Computed values

compound & space group & case & theory & remark & result & expt. \\
\hline
NiAlGe & No. 216 & cobalt substituting for nickel (Co_Ni), 1 in 8 & DFT-r2SCAN & - & density of states within about 0.4 eV of the Fermi level 0.369 states/eV per atom & - \\
dicobalt boride & No. 139 & - & HISS & - & density of states within about 0.4 eV of the Fermi level 0.273 states/eV per atom; spin polarisation near the Fermi level 11.35 %; largest spin moment on one atom 2.266 μB & Co2B (tetragonal CuAl2-type, I4/mcm): ordered moment 0.8 μB (for Co) \\
In₃Ga₂PSb₄ & No. 44 & arsenic substituting for antimony (As_Sb) (site 1 of 4), 1 in 12 & DFT-PBEsol & - & density of states within about 0.4 eV of the Fermi level 0.066 states/eV per atom & - \\
Ta₄CoSi & No. 124 & neutral silicon vacancy defect (Vac_Si), 24-atom cell & DFT-HSE06 & - & density of states within about 0.4 eV of the Fermi level 0.569 states/eV per atom & - \\
Ti3Cr2C2N3 & R-3m & neutral N vacancy (next to 6 Ti), 40-atom cell & DFT-r2SCAN & - & density of states within about 0.4 eV of the Fermi level 0.267 states/eV per atom; spin polarisation near the Fermi level -7.30 %; net spin moment of the cell 18.95 μB; largest spin moment on one atom 2.349 μB & - \\
Hf₂Ti₂Se₇Te & - & neutral selenium vacancy defect (Vac_Se) (site 7 of 7) in a sheet, 36-atom cell & vdW-DF3-opt2 & - & density of states within about 0.4 eV of the Fermi level 0.432 states/eV per atom & - \\
CdO & Fm-3m & - & vdW-DF-C09 & - & density of states within about 0.4 eV of the Fermi level 0.291 states/eV per atom & - \\
WPd₄ & No. 166 & platinum substituting for palladium (Pt_Pd) (next to 12 Pd), 1 in 28 & DFT-PBEsol & - & density of states within about 0.4 eV of the Fermi level 1.107 states/eV per atom & - \\
Ti7VSi8 & Pmmm & As substituting for Si (next to 4 Si, 7 Ti and 1 V), 1 in 16 & DFT-HSE06 & - & density of states within about 0.4 eV of the Fermi level 0.447 states/eV per atom & - \\
NbRh₂Al & No. 123 & - & TASK & - & density of states within about 0.4 eV of the Fermi level 0.489 states/eV per atom & - \\
Pt₅Ge & No. 12 & - & DFT-HSE06 & - & density of states within about 0.4 eV of the Fermi level 0.529 states/eV per atom & - \\
RuRh₇ & No. 225 & - & SCAN & - & density of states within about 0.4 eV of the Fermi level 1.235 states/eV per atom & - \\
TaMoS₃Te & No. 6 & neutral tantalum vacancy defect (Vac_Ta) (4-fold site), 24-atom cell & TASK & - & density of states within about 0.4 eV of the Fermi level 0.204 states/eV per atom & - \\
Sr2CaAg2 & P4/mbm & neutral Ag interstitial, 30-atom cell & DFT-HSE06 & - & density of states within about 0.4 eV of the Fermi level 0.557 states/eV per atom & - \\
Hf2C & P-3m1 & - & DFT-HSE06 & - & density of states within about 0.4 eV of the Fermi level 0.493 states/eV per atom & - \\
Sr₂MnFeO₆ & No. 123 & - & OFR2 & - & density of states within about 0.4 eV of the Fermi level 0.219 states/eV per atom; spin polarisation near the Fermi level 3.06 %; largest spin moment on one atom 2.918 μB & - \\
ZrCuGe & No. 139 & indium substituting for germanium (In_Ge), 1 in 10 & N12 & - & density of states within about 0.4 eV of the Fermi level 0.391 states/eV per atom & - \\
SrMg₆Ge₂ & No. 123 & zinc substituting for germanium (Zn_Ge), 1 in 8 & DFT-r2SCAN & - & density of states within about 0.4 eV of the Fermi level 0.302 states/eV per atom & - \\
Y₄Se₃S & No. 221 & titanium substituting for yttrium (Ti_Y) (next to 6 Se), 1 in 16 & MS1 & doubtful: the average over energy may be far from the value at the Fermi level itself, and can even change the other way & density of states within about 0.4 eV of the Fermi level 0.509 states/eV per atom & - \\
Co₂PtNi₂Al₃ & No. 65 & - & mBEEF & - & density of states within about 0.4 eV of the Fermi level 0.768 states/eV per atom & - \\
MgPtIn4 & I4/mcm & Ni substituting for Pt, 1 in 4 & r2SCAN+rVV10 & - & density of states within about 0.4 eV of the Fermi level 0.368 states/eV per atom & - \\
Pd5CuAs & P4/mmm & - & DFT-HSE06 & - & density of states within about 0.4 eV of the Fermi level 0.344 states/eV per atom & - \\
Zr₆InAl & No. 200 & neutral aluminum on the indium site (Al_In), 32-atom cell & DFT (LDA) & - & density of states within about 0.4 eV of the Fermi level 1.156 states/eV per atom & - \\
Ta₄CN₃ & No. 187 & arsenic substituting for nitrogen (As_N) (site 1 of 2), 1 in 12 & revTPSS & - & density of states within about 0.4 eV of the Fermi level 0.367 states/eV per atom & - \\
ZrCu₉In₂ & No. 166 & neutral indium on the copper site (In_Cu) (site 3 of 3), 36-atom cell & DFT-r2SCAN & - & density of states within about 0.4 eV of the Fermi level 0.391 states/eV per atom & - \\
Cu₂HgGeSe₂Te₂ & No. 5 & arsenic substituting for tellurium (As_Te), 1 in 8 & BEEF-vdW & - & density of states within about 0.4 eV of the Fermi level 0.305 states/eV per atom & - \\
HfPdGe & No. 186 & arsenic substituting for germanium (As_Ge), 1 in 12 & GAM & doubtful: it relaxed to a cell whose proportions differ from the given one's by over 8% & density of states within about 0.4 eV of the Fermi level 0.586 states/eV per atom & - \\
Sr2RuGa3 & P63/mmc & - & DFT-r2SCAN & - & density of states within about 0.4 eV of the Fermi level 0.543 states/eV per atom & - \\
FeIr₃ & No. 221 & molybdenum substituting for iron (Mo_Fe), 25% Mo & BEEF-vdW & - & density of states within about 0.4 eV of the Fermi level 0.963 states/eV per atom; spin polarisation near the Fermi level 11.37 %; net spin moment of the cell 10.2 μB; largest spin moment on one atom 2.810 μB & - \\
A15 V₃Al & - & silver substituting for aluminum (Ag_Al), 1 in 8 & DFT-r2SCAN & - & density of states within about 0.4 eV of the Fermi level 1.266 states/eV per atom; spin polarisation near the Fermi level -5.38 %; net spin moment of the cell 8.133 μB; largest spin moment on one atom 0.294 μB & - \\
HfZrIr₂Sn₂ & No. 31 & - & SCAN & - & density of states within about 0.4 eV of the Fermi level 0.453 states/eV per atom & - \\
LaRhSn2 & C2/m & Sr substituting for La (14-fold site), 1 in 8 & DFT-HSE06 & - & density of states within about 0.4 eV of the Fermi level 0.361 states/eV per atom & - \\